Simulation summary

With MGGAC, we obtain for DyRh2Si2 (I4/mmm) a density of states within about 0.2 eV of the Fermi level of 0.605 states/eV per atom, a spin polarisation near the Fermi level of -34.62 % and a largest spin moment on one atom of 4.691 μB. In experiments on it, the ordered moment is 9.9 μB (for Dy, give or take 1, below 52 K, by neutron diffraction, on a powder). Calculations on the (11-20) surface plane of ordered Cd0.6Zn0.4S0.4Se0.6 (R3m, no. 160) (4.1 Å film) with DFT (r2SCAN) yield a theoretical smallest direct gap of 2.579 eV. Calculations on the (100) surface plane of SrTcO3 (C2/m, no. 12) (12.2 Å film) with DFT (r2SCAN) yield a surface energy of 0.52 J/m2. With hybrid DFT (HSE06), we obtain for a thin film exposing the (11-20) face of Rb2K2BeAs2 (about 8 Å thick (on the ordered crystal's own axes), with Fe for the outermost Be) a net moment of 0.38 μB/atom.